Calculated properties

Cs2KBiF6 (Fm-3m) by r2SCAN → calculated direct band gap 5.61 eV
Lu3Hf4Nb3O20 (P-1) by r2SCANh → calculated direct band gap 4.99 eV, theoretical density 8.85 g/cm^3, ΔE vs. competing phases 20 meV atom⁻¹
Mn2RhTiO6 (P1) by r2SCAN+U → calculated direct band gap 0.53 eV
SrAl2ThO6 (R32) by r2SCAN → calculated direct band gap 5.00 eV
Na2Nb4O11 (R-3c) by HSE06 → calculated direct band gap 4.41 eV, theoretical density 4.87 g/cm^3, ΔE vs. competing phases 11 meV atom⁻¹ [experiment: Na2Nb4O11 (C2/c): band gap = 3.6 eV (powder), density = 4.82 g/cm³ (X-ray density)]
ZnBe4Se5 (I-4) by HSE06 → calculated direct band gap 4.09 eV
Mn2VWO6 (P1) by r2SCAN+U → calculated direct band gap 1.01 eV
RhSCl (P3m1) by r2SCAN+rVV10 → calculated direct band gap 1.77 eV
InAlTe3 (Cc) by HSEsol → calculated direct band gap 1.85 eV, calculated band gap including spin-orbit coupling 1.52 eV, theoretical density 5.26 g/cm^3, ΔE vs. competing phases -2 meV atom⁻¹
CsNbF3 (Pm-3m) by r2SCAN → calculated direct band gap 2.09 eV
ordered GeSe0.5S1.5 (C2) by HSE06 → calculated direct band gap 3.47 eV
tetragonal perovskite KBiTi2O6 by HSE06 → calculated direct band gap 3.91 eV [experiment: K0.5Bi0.5TiO3 (alloy, P4mm): optical gap = 3.01 eV (ceramic, direct-gap Tauc plot, UV-visible Tauc plot)]
LuCd2TaO6 (R3) by r2SCANh → calculated direct band gap 4.00 eV, theoretical density 8.61 g/cm^3, ΔE vs. competing phases 46 meV atom⁻¹
Rb2NaTlF6 (Fm-3m) by PBE0 → calculated direct band gap 6.48 eV, theoretical density 4.87 g/cm^3, ΔE vs. competing phases -25 meV atom⁻¹
Na2MgC4 (I-42d) by r2SCAN → calculated direct band gap 4.56 eV
Li3Co2TaO6 (Fddd) by r2SCAN+U → calculated direct band gap 3.04 eV